When CoNi4Ru2Si4 (space group P3m1) is calculated with HSE06, the calculated band gap is 0.00 eV. We ran r2SCAN on BaSr₄O₅ (space group C2/m, No. 12) (remark: doubtful) and found that its mean electron mass is 0.52 m_e. We ran PET-OMat-S (machine-learned potential) on IrCuO₄ (space group I4₁md, No. 109) and found that its shear modulus (Hill average) is 58.37 GPa, its Young's modulus (Hill average) is 158.4 GPa, its elastic constant C11 is 352.5 GPa, its elastic constant C12 is 61.63 GPa, its elastic constant C13 is 134.4 GPa and its elastic constant C33 is 294.5 GPa. When V₇Rh (space group I4/mmm, No. 139) (under biaxial strain of -2% in the (001) plane) is calculated with rMS-RPBEl (remark: doubtful: the average over energy may be far from the value at the Fermi level itself, and can even change the other way), the density of states within about 0.2 eV of the Fermi level is 0.872 states/eV per atom. When PbHgZnSe3 (space group P3m1) is calculated with AM05, the hole mass (harmonic mean over directions) is 0.587 m_e. We ran SCAN+rVV10 on LaFCl₂ (space group R3m, No. 160) and found that its volume is 23.7 Å³/atom. We ran SCAN+rVV10 on ZrNi₇ (space group P-6m2, No. 187) (at the lattice parameters of TaNi₇) and found that its density of states within about 0.2 eV of the Fermi level is 1.242 states/eV per atom, its spin polarisation near the Fermi level is -65.16 % and its largest spin moment on one atom is 0.517 μB. When Cr₃Ru₇ (space group C2/m, No. 12) is calculated with SevenNet-0 (machine-learned potential), the volume is 13.4 Å³/atom. We ran SOGGA on Cd5MgSe4Te2 (space group P3m1) (+1.6% uniaxial strain along [11-20]) (remark: doubtful: the gap is so narrow that the bands may be crossed or inverted) and found that its calculated smallest direct gap is 0.110 eV. We ran r²SCAN+D3(BJ) on C₁₀H₈Br₂Cl₂N₂Pd (space group P-1, No. 2) (pressurized to 1 GPa) and found that its volume is 12.7 Å³/atom. In the lab, C10H8Br2Cl2N2Pd (P-1) at ambient pressure shows a volume of 14.00 Å³/atom (150 K, diffraction). We ran MACE-MPA-0 (machine-learned potential) on PbSn₂S₃ (space group P-3m1, No. 164) (under uniaxial strain of -0.75% in the [1-100] direction) and found that its energy relative to the unstrained cell is 0.190 meV/atom and its uniaxial stress, positive in tension is -0.315 GPa. We ran r²SCAN+D3(BJ) on C₄Br₄S₃ (space group P-1, No. 2) and found that its mean electron mass is 1.49 m_e. When CdIn7 (space group Fm-3m) is calculated with TPSS (remark: doubtful), the density of states within about 0.2 eV of the Fermi level is 0.371 states/eV per atom. We ran PBEsol on RbKSnCl₆ (space group I-4, No. 82) and found that its lowest optical phonon at the zone centre (negative if imaginary) is 23.33 cm⁻¹, its mean electronic relative permittivity is 2.945 and its long-wavelength refractive index (mean over directions) is 1.716. When GdNiO2 (space group R-3m) is calculated with MACE-MPA-0 (machine-learned potential), the elastic constant C44 is 39.32 GPa, the Poisson's ratio (Hill average) is 0.316, the longitudinal speed of sound in a polycrystal is 5.434 km/s, the transverse speed of sound in a polycrystal is 2.817 km/s and the elastic Debye temperature is 364.1 K. We ran PBEsol on RbNa₂Ag₃P₂ (space group R-3m, No. 166) and found that its elastic constant C13 is 22.72 GPa, its elastic constant C33 is 59.70 GPa, its elastic constant C44 is 20.64 GPa, its Poisson's ratio (Hill average) is 0.290, its longitudinal speed of sound in a polycrystal is 3.515 km/s and its transverse speed of sound in a polycrystal is 1.911 km/s. We ran HSE06 on KAsO3 (space group Immm) and found that its calculated band gap is 5.17 eV. We ran LDA on MnPtPdNi₅ (space group P4/mmm, No. 123) and found that its density of states within about 0.2 eV of the Fermi level is 1.576 states/eV per atom, its spin polarisation near the Fermi level is -6.24 % and its largest spin moment on one atom is 2.581 μB. We ran MACE-MPA-0+D3(BJ) (machine-learned potential) on rhombohedral arsenic(III) telluride (under uniaxial strain of +0.8% in the [0001] direction) and found that its volume is 26.9 Å³/atom. Experiment gives unstrained As2Te3 (C2/m) a volume of 28.25 Å³/atom (diffraction). When Mg₂PbZnSe₄ (space group Pm, No. 6) is calculated with HSE06, the calculated band gap is 1.58 eV. When TlCdCrCl₆ (space group P312, No. 149) is calculated with PBEsol, the volume is 27.6 Å³/atom. We ran r2SCAN on Ag₈Ge (space group I4/mmm, No. 139) and found that its volume is 17.3 Å³/atom. When MnFe₂B₄ (space group Immm, No. 71) is calculated with PBEsol, the shear modulus (Hill average) is 167.9 GPa, the Young's modulus (Hill average) is 420.2 GPa, the Poisson's ratio (Hill average) is 0.251, the longitudinal speed of sound in a polycrystal is 8.750 km/s, the transverse speed of sound in a polycrystal is 5.043 km/s and the elastic Debye temperature is 850.1 K. When HfTaGe (space group P4/nmm, No. 129) is calculated with PET-OMat-S (machine-learned potential), the energy of formation is -0.55 eV/atom. When MgAg₂Zn (space group P4/mmm, No. 123) is calculated with HISS, the volume is 17.1 Å³/atom. Experiment gives MgAg2Zn (Fm-3m) a volume of 16.78 Å³/atom (diffraction). When a sheet of SnHgSe2 is calculated with LDA, the mean in-plane Young's modulus of the sheet is 24.84 N/m. We ran PBEsol on CsLiTeBr₄Cl₂ (space group C2, No. 5) and found that its volume is 35.7 Å³/atom. We ran PBEsol on rock-salt lithium hydride and found that its shear modulus (Hill average) is 44.81 GPa, its Young's modulus (Hill average) is 95.87 GPa, its elastic constant C11 is 90.49 GPa, its elastic constant C12 is 10.46 GPa and its elastic constant C44 is 48.33 GPa. In experiments on it, the shear modulus is 36.5 GPa (polycrystal, 298 K, 7Li isotope, Voigt average of single-crystal constants, ultrasound), the Young's modulus is 79.3 GPa (polycrystal, 298 K, 7Li isotope, Voigt average of single-crystal constants, ultrasound), the C11 is 67.2 GPa (B1, single crystal, 298 K), the C12 is 14.9 GPa (298 K, adiabatic, 7Li isotope) and the C44 is 46.37 GPa (B1, single crystal, 298 K). When monoclinic iron orthoniobate (space group P2/c, No. 13) (under biaxial strain of -1% in the (001) plane) is calculated with MACE-MPA-0 (machine-learned potential), the energy relative to the unstrained cell is 2.005 meV/atom and the mean in-plane stress, positive in tension is -2.880 GPa. When Hf₈NiPd (space group P4/mmm, No. 123) (under uniaxial strain of +2% in the [110] direction) is calculated with r2SCAN, the density of states within about 0.2 eV of the Fermi level is 0.917 states/eV per atom, the energy relative to the unstrained cell is 2.700 meV/atom and the uniaxial stress, positive in tension is 2.107 GPa. We ran MACE-MPA-0 (machine-learned potential) on trizinc dinitride (space group C2/m, No. 12) and found that its lowest optical phonon at the zone centre (negative if imaginary) is -28.18 cm⁻¹. We ran MACE-MPA-0 (machine-learned potential) on Cr2Pd2AgAu3 (space group Fmmm) and found that its energy of formation is 0.01 eV/atom.